NbW$_3$S$_8$ in P$\bar{6}$m2, No. 187 by DFT-LDA (remark: doubtful: the average over energy may be far from the value at the Fermi level itself, and can even change the other way) -> density of states within about 0.4 eV of the Fermi level 0.189 states/eV per atom
TaWMoN$_3$ in R3, No. 146, biaxially strained by +1.5% in the (0001) plane by optB88-vdW -> density of states within about 0.2 eV of the Fermi level 0.529 states/eV per atom, energy relative to the unstrained cell 9.261 meV/atom, mean in-plane stress, positive in tension 9.357 GPa
Cu3Au-type PtCu$_3$ by PET-OMat-S (machine-learned potential) -> shear modulus (Hill average) 62.56 GPa, Young's modulus (Hill average) 167.6 GPa, elastic constant C11 220.2 GPa, elastic constant C12 151.0 GPa, elastic constant C44 92.94 GPa, Poisson's ratio (Hill average) 0.340
Sr$_2$MgWO$_6$ (strontium magnesium tungstate) in P4/mbm, No. 127 by rSCAN (remark: doubtful: it includes the strain energy of another functional's geometry) -> energy relative to the I4/m order 199.4 meV/atom
InN (indium(III) nitride) by HSE06 hybrid DFT -> theoretical smallest direct gap 0.718 eV; vs expt.: band gap = 0.7 eV (300 K, direct)
ordered Ge$_{0.25}$Si$_{0.75}$ in Imm2, No. 44, biaxially strained by +1% in the (010) plane by PBE0@PBE -> theoretical band gap 1.47 eV
ZnPtSe2 in P-3m1 by DFT (PBEsol) (remark: doubtful: it includes the strain energy of another functional's geometry) -> formation energy -0.17 eV/atom
L10 PtZn in P4/mmm, +2% biaxial strain in the (001) plane by DFT-LDA -> volume 13.7 Å³/atom; vs expt.: unstrained PtZn (P4/mmm): volume = 14.40 Å³/atom (diffraction)